Task: estimate the r2SCAN+rVV10 result for HfGeAs$_2$ (No. 59) (without spin polarization).
Answer: V/N 19 A^3/atom

Task: estimate the r2SCAN+rVV10 result for SnIr$_2$O$_7$ (No. 71).
Answer: V/N 12 A^3/atom

Task: estimate the hybrid DFT (HSE06) result for Y2Mn2O5 (Pnnm).
Answer: V/N 14 A^3/atom

Q: What does DFT-PBEsol give for AcFe$_2$Ge$_2$ (No. 139)?
A: The V/N is 18 A^3/atom.

Q: What does r2SCAN+rVV10 give for thorium monotelluride (No. 225)?
A: The V/N is 31 A^3/atom.
In experiments on ThTe (Pm-3m), the volume is 28.02 Å³/atom (diffraction).

Q: What does DFT (r2SCAN) give for Ta$_3$AgSi (No. 7)?
A: The V/N is 17 A^3/atom.

Q: What does r2SCAN+U give for CsFeO2 (I-42d)?
A: The V/N is 19 A^3/atom.

Task: estimate the DFT (r2SCAN) result for TiCu$_3$Au$_2$ (No. 64).
Answer: V/N 14 A^3/atom

Task: estimate the DFT (r2SCAN) result for ScIn$_3$O$_3$ (No. 12).
Answer: V/N 19 A^3/atom

Task: estimate the r2SCAN+rVV10 result for Ca2SnS4 (Cmcm).
Answer: V/N 27 A^3/atom

Task: estimate the HSE06+D3 result for Ag$_3$CuTeS (No. 199).
Answer: V/N 19 A^3/atom

Q: What does r2SCAN+rVV10 give for InGaO$_2$ (No. 38)?
A: The V/N is 15 A^3/atom.

Task: estimate the r2SCAN+U+rVV10 result for the chromium titanium fluoride CrTiF8 (P-1).
Answer: V/N 13 A^3/atom

Task: estimate the DFT (r2SCAN) result for Hf$_4$FeC$_3$ (No. 194).
Answer: V/N 14 A^3/atom

Q: What does hybrid DFT (HSE06) give for Mg3(BO3)(CO3)(OH) (P-1)?
A: The V/N is 9 A^3/atom.

Task: estimate the r2SCAN+U result for ScTi3O6 (C2/m).
Answer: V/N 12 A^3/atom

Task: estimate the DFT (r2SCAN) result for ZnHfN (No. 143).
Answer: V/N 13 A^3/atom

Q: What does DFT (r2SCAN) give for Nb$_3$N$_4$ (No. 176)?
A: The V/N is 11 A^3/atom.

Q: What does r2SCAN+U give for MnScThO$_5$ (No. 55)?
A: The V/N is 13 A^3/atom.

Q: What does DFT (r2SCAN) give for HfSi$_6$ (No. 63)?
A: The V/N is 19 A^3/atom.

Q: What does DFT (r2SCAN) give for LiCrN$_2$ (No. 122)?
A: The V/N is 11 A^3/atom.

Task: estimate the DFT (r2SCAN) result for VPd$_6$Ga (No. 123).
Answer: V/N 15 A^3/atom

Q: What does r2SCAN+U give for SrLa2CoO6 (Pna21)?
A: The V/N is 16 A^3/atom.

Q: What does DFT (r2SCAN) give for CaCoCrWSe$_6$ (No. 2)?
A: The V/N is 22 A^3/atom.